Calculations on a S<sub>O</sub> center (next to 1 Ga and 2 Ta) in wolframite-type gallium tantalate (12.5% S) with r2SCAN meta-GGA yield a theoretical widest gap near the Fermi level of 2.219 eV and a theoretical gap between filled and empty levels of 2.219 eV. As measured, undoped GaTaO4 (P2/c) has a band gap of 4.61 eV (powder, diffuse reflectance).
Calculations on a Li<sub>Pb</sub> center in lead dioxide in Pnma (1 in 8) with r2SCAN meta-GGA yield a lattice constant b of 3.519 Å, a lattice constant c of 5.445 Å, a mean distance from the doped site to its 7 nearest neighbours of 2.352 Å and a change in volume per atom of -2.319 %.
With r2SCAN+SOC, we obtain for a neutral Vac<sub>V</sub> center (site 2 of 3) in Mo<sub>4</sub>V<sub>3</sub>W in P4/mmm (32-atom cell) a density of states within about 0.4 eV of the Fermi level of 0.725 states/eV per atom.
Calculations on Al<sub>6</sub>CoFe<sub>5</sub> in Cmmm with WC yield a net magnetic moment of 0.27 μB per atom.
Calculations on Ag<sub>2</sub>Cu<sub>2</sub>InNi<sub>4</sub>Sn<sub>3</sub> in Imm2 with GGA-PBEsol yield a volume of 17.0 Å³ per atom.
Calculations on a neutral V<sub>In</sub> center (next to 2 S and 2 Se) in CuIn<sub>5</sub>S<sub>4</sub>Se<sub>4</sub> in P-42m (28-atom cell, from the pure elements) with r2SCAN meta-GGA yield a formation energy of 3.99 eV.
With r2SCAN+rVV10+SOC, we obtain for a neutral V<sub>Ir</sub> center in IrMgO<sub>6</sub>Zn<sub>2</sub> in R3 (40-atom cell, from the pure elements) a formation energy of 8.90 eV.
Calculations on a (100)-oriented slab of AlCu<sub>8</sub> (about 8 Å thick ({110} on the underlying cubic axes), with Ni for the outermost Cu) with HSEsol yield a work function of 4.52 eV.
With r2SCAN+SOC, we obtain for the (100) surface of Pt<sub>4</sub>Rh<sub>3</sub>Ru<sub>2</sub> in C2/m (21.8 Å film) a density of states within about 0.2 eV of the Fermi level of 1.311 states/eV per atom.
Calculations on Pt<sub>2</sub>S<sub>3</sub>Se in P-3m1 with r2SCAN+D3(BJ) yield a density of 8.128 g/cm³, a mean distance to the nearest neighbour of 2.406 Å, a lattice constant a of 7.178 Å, a lattice constant c of 5.176 Å, a mean distance from S to its 3 nearest neighbours of 2.389 Å and a mean distance from Se to its 3 nearest neighbours of 2.507 Å.
Calculations on the (001) surface of N<sub>4</sub>OSr<sub>8</sub> in F-43m (16.2 Å film) with rSCAN yield a work function of 2.72 eV.
With r2SCAN+D3(BJ), we obtain for Te<sub>4</sub>V in P4/nbm a density of states within about 0.2 eV of the Fermi level of 0.162 states/eV per atom, a spin polarisation near the Fermi level of 34.28 % and a largest spin moment on one atom of 1.791 μB.
Calculations on HfZrSe2Te2 in Cm with r2SCAN+D3(BJ) yield a density of states within about 0.4 eV of the Fermi level of 0.166 states/eV per atom.
Calculations on Ga2STe2 in Imm2 with HSE06 hybrid DFT yield a volume of 29.5 Å³ per atom.
Calculations on an I<sub>Te</sub> center in GeLi<sub>2</sub>MgTe<sub>4</sub> in I-4 (1 in 16) with TASK yield a net spin moment of the cell of 1 μB and a largest spin moment on one atom of 0.264 μB.
Calculations on the (001) surface of Ca3VN3 in Cmcm (12.5 Å film) with HSE06 hybrid DFT yield a mean distance to the nearest neighbour of 2.060 Å, a distance between the film's outermost nuclei of 10.14 Å and a shortest distance between two atoms of 1.786 Å.
With DFT-LDA, we obtain for the (100) surface of FeNiPt<sub>2</sub> in I-4m2 (7.4 Å film) (remark: doubtful: it includes the strain energy of another functional's geometry) a surface energy of 2.54 J/m².
With HSE06+D3, we obtain for Al substituting for In (site 1 of 7) in In7GaSe5S3 in P3m1 (14.3% Al) a theoretical widest gap near the Fermi level of 1.508 eV and a theoretical gap between filled and empty levels of 1.508 eV.
Calculations on the (11-20) surface of GeMn<sub>2</sub>Rh<sub>3</sub> in P-3m1 (4.2 Å film) with GGA-PBEsol yield a mean distance to the nearest neighbour of 2.536 Å, a distance between the film's outermost nuclei of 2.329 Å and a shortest distance between two atoms of 2.523 Å.
Calculations on the (100) surface of AlCaZn in Imm2 (6.8 Å film) with r2SCAN meta-GGA yield a work function of 3.57 eV.
With r2SCAN+SOC, we obtain for a neutral V<sub>Sc</sub> center in Ba<sub>3</sub>NbO<sub>9</sub>Sc<sub>2</sub> in P-3m1 (30-atom cell) a density of states within about 0.4 eV of the Fermi level of 0.867 states/eV per atom.
With GGA-PBEsol, we obtain for FeLa<sub>2</sub>O<sub>6</sub>Pd in R-3 (remark: not the ground state) a density of states within about 0.4 eV of the Fermi level of 0.381 states/eV per atom, a spin polarisation near the Fermi level of -45.36 % and a largest spin moment on one atom of 2.737 μB.
With r2SCAN+SOC, we obtain for the (11-20) surface of AlGaN<sub>2</sub>Sc<sub>4</sub> in P-6m2 (8.0 Å film) (remark: doubtful: it includes the strain energy of another functional's geometry) a surface energy of 1.55 J/m².
With DFT-LDA, we obtain for the (110) surface of AuNiSb in F-43m (10.6 Å film) (remark: doubtful: it includes the strain energy of another functional's geometry) a surface energy of 1.16 J/m².